Simulation summary

Task: estimate the r2SCAN+rVV10 result for trigonal Bi2Mn2Se5 (P-3m1).
Answer: largest atomic moment 4.41 μB, magnetisation 0.00 T and lead of parallel spins over the best other order -27 meV per magnetic atom

Task: estimate the r2SCAN+U result for orthorhombic AgCoF3 (Cmmm).
Answer: largest atomic moment 2.53 μB, magnetisation 0.00 T and lead of parallel spins over the best other order -31.5 meV per magnetic atom

Task: estimate the r²SCAN result for tetragonal V4FeGe3 (I4/mcm).
Answer: largest atomic moment 2.79 μB, magnetisation 0.30 T, size of the spin polarisation at Fermi level 26 % and lead of parallel spins over the best other order -35 meV per magnetic atom

Task: estimate the r²SCAN result for BaGdSb (I4/mmm).
Answer: largest atomic moment 7.57 μB, magnetisation 0.87 T, size of the spin polarisation at Fermi level 53 % and lead of parallel spins over the best other order 11 meV per magnetic atom

As measured, LiFePO4 (olivine, orthorhombic, Pnma) has an ordered moment of 4.09 μB (for Fe, quoted from earlier work). As measured, LiFePO4 (orthorhombic olivine, Pnma) has a saturation moment per atom of 0.6286 μB (single crystal, in a saturating field, 5 K, pulsed-field magnetization).
Q: What does r2SCAN+U+rVV10 give for tetragonal LiFePO4 (P4/n)?
A: The largest atomic moment is 3.45 μB, the magnetisation is 0.00 T and the lead of parallel spins over the best other order is -4 meV per magnetic atom.

Task: estimate the r²SCAN result for orthorhombic Hf3CoB2 (Amm2).
Answer: largest atomic moment 1.43 μB, magnetisation 0.00 T, size of the spin polarisation at Fermi level 0.0 % and lead of parallel spins over the best other order -2 meV per magnetic atom

Q: What does r²SCAN give for monoclinic CoTi2Se4 (C2/m)?
A: The largest atomic moment is 1.84 μB, the magnetisation is 0.00 T, the size of the spin polarisation at Fermi level is 0.0 % and the lead of parallel spins over the best other order is -7 meV per magnetic atom.

Q: What does r²SCAN give for LuMnV2O6 (Pmc21)?
A: The largest atomic moment is 4.05 μB, the magnetisation is 0.34 T, the size of the spin polarisation at Fermi level is 100 % and the lead of parallel spins over the best other order is -16 meV per magnetic atom.

Measurements on FeOF (tetragonal, P42/mnm) find an ordered moment of 4.8 μB (for Fe, neutron diffraction).
Q: What does r2SCAN+U+rVV10 give for orthorhombic FeOF (Pmn2_1)?
A: The largest atomic moment is 3.86 μB, the magnetisation is 0.00 T and the lead of parallel spins over the best other order is -232 meV per magnetic atom.

Task: estimate the r2SCAN+U result for NaFe2F6 (P2) (remark: the magnetic order is undecided).
Answer: largest atomic moment 4.08 μB, magnetisation 0.10 T and lead of parallel spins over the best other order -30 meV per magnetic atom

As measured, FePt3 (Pm-3m) has an ordered moment of 3.3 μB (for Fe, neutron diffraction).
Task: estimate the r²SCAN result for L12 FePt3 (Pm-3m).
Answer: largest atomic moment 3.60 μB and size of the spin polarisation at Fermi level 0.0 %

Q: What does r2SCAN+rVV10 give for monoclinic NpB2O6 (C2) (remark: the magnetic order is undecided)?
A: The largest atomic moment is 0.78 μB, the magnetisation is 0.00 T and the lead of parallel spins over the best other order is 0.0 meV per magnetic atom.

Task: estimate the GGA-PBE result for monoclinic Li2FeCrO4 (C2/c).
Answer: largest atomic moment 3.65 μB, magnetisation 0.00 T and lead of parallel spins over the best other order -91 meV per magnetic atom

Q: What does r2SCAN+U give for triclinic CrVO3 (P-1)?
A: The largest atomic moment is 2.41 μB, the magnetisation is 0.00 T and the lead of parallel spins over the best other order is -26 meV per magnetic atom.

Task: estimate the r²SCAN result for tetragonal K2IrO2 (I4/mmm).
Answer: largest atomic moment 1.22 μB and magnetisation 0.35 T

Q: What does r²SCAN give for orthorhombic Ba3Am2O5Te (Pmmm)?
A: The largest atomic moment is 5.18 μB and the magnetisation is 0.00 T.

Q: What does r2SCAN+U give for trigonal Na2FeO3 (P-3m1)?
A: The largest atomic moment is 4.00 μB, the magnetisation is 1.01 T, the size of the spin polarisation at Fermi level is 29 % and the lead of parallel spins over the best other order is 115.3 meV per magnetic atom.

Task: estimate the r2SCAN+U result for monoclinic Co2P4O13 (P2_1/m).
Answer: largest atomic moment 2.82 μB, magnetisation 0.00 T and lead of parallel spins over the best other order -11 meV per magnetic atom

Task: estimate the r²SCAN result for ThMnNiGe2 (I-4m2).
Answer: largest atomic moment 3.52 μB, magnetisation 0.53 T, size of the spin polarisation at Fermi level 39 % and lead of parallel spins over the best other order 91.1 meV per magnetic atom

Experimentally, BiFeO3 (rhombohedral perovskite) has a saturation magnetisation of 0.00616 T (weak ferromagnetism of antiferromagnet, polycrystalline film on glass). Experimentally, BiFeO3 (rhombohedrally distorted perovskite, R3c) has an ordered moment of 4.11 μB (single crystal, for Fe).
Q: What does r²SCAN give for monoclinic BiFeO3 (P2/c)?
A: The largest atomic moment is 3.51 μB, the magnetisation is 0.00 T and the lead of parallel spins over the best other order is -343 meV per magnetic atom.

Q: What does r²SCAN give for cubic Pu3Pb (Pm-3m)?
A: The largest atomic moment is 5.59 μB, the magnetisation is 1.89 T, the size of the spin polarisation at Fermi level is 83 % and the lead of parallel spins over the best other order is 139 meV per magnetic atom.

Task: estimate the GGA-PBE result for tetragonal Sc4NiTe2 (I4/mcm).
Answer: largest atomic moment 0.05 μB, magnetisation 0.03 T, size of the spin polarisation at Fermi level 17 % and lead of parallel spins over the best other order 0.0 meV per magnetic atom

Q: What does GGA-PBE give for NpOsPt (P3m1)?
A: The largest atomic moment is 3.64 μB, the magnetisation is 0.78 T, the size of the spin polarisation at Fermi level is 70 % and the lead of parallel spins over the best other order is 42 meV per magnetic atom.

Q: What does PBE0 give for monoclinic CuMn2Ge2O6(OH)4 (P2_1/c)?
A: The largest atomic moment is 3.29 μB, the magnetisation is 0.00 T and the lead of parallel spins over the best other order is -9 meV per magnetic atom.

Task: estimate the r²SCAN result for monoclinic CoTa6C3S6 (C2/m).
Answer: largest atomic moment 1.79 μB, magnetisation 0.00 T, size of the spin polarisation at Fermi level 0.0 % and lead of parallel spins over the best other order -6 meV per magnetic atom

Task: estimate the r2SCAN+U result for K2NiPdF6 (I4/m).
Answer: largest atomic moment 1.69 μB and magnetisation 0.00 T

Experiment gives Cu0.5Zn0.5Fe2O4 (alloy, Fd-3m) a saturation moment per atom of 0.671 μB.
Q: What does r2SCAN+U give for monoclinic CuZnFe4O8 (Cm)?
A: The largest atomic moment is 3.96 μB, the magnetisation is 0.86 T and the lead of parallel spins over the best other order is -116 meV per magnetic atom.

Task: estimate the r²SCAN result for FeOsCl8 (C2/c).
Answer: largest atomic moment 3.95 μB, magnetisation 0.00 T and lead of parallel spins over the best other order -23 meV per magnetic atom

Experiment gives CuCr2O4 (Fddd) an ordered moment of 2.61 μB (for Cr, 2 K, neutron powder diffraction). Experiment gives CuCr2O4 (spinel) a saturation moment per atom of 0.103 μB.
Q: What does GGA-PBE give for CuCr2O4 (Fd-3m)?
A: The largest atomic moment is 2.26 μB, the magnetisation is 0.32 T, the size of the spin polarisation at Fermi level is 80 % and the lead of parallel spins over the best other order is -11 meV per magnetic atom.

Q: What does r²SCAN give for tetragonal MnSiN2 (I-42d)?
A: The largest atomic moment is 3.64 μB, the magnetisation is 0.00 T and the lead of parallel spins over the best other order is -412 meV per magnetic atom.

Q: What does r²SCAN give for tetragonal Sr2Bi2Ti2OF2 (I4/mmm)?
A: The largest atomic moment is 0.56 μB, the magnetisation is 0.00 T, the size of the spin polarisation at Fermi level is 0.0 % and the lead of parallel spins over the best other order is -34 meV per magnetic atom.

Task: estimate the r2SCAN+rVV10 result for CoO2 (Pnma).
Answer: largest atomic moment 0.60 μB, magnetisation 0.00 T, size of the spin polarisation at Fermi level 0.0 % and lead of parallel spins over the best other order -17.1 meV per magnetic atom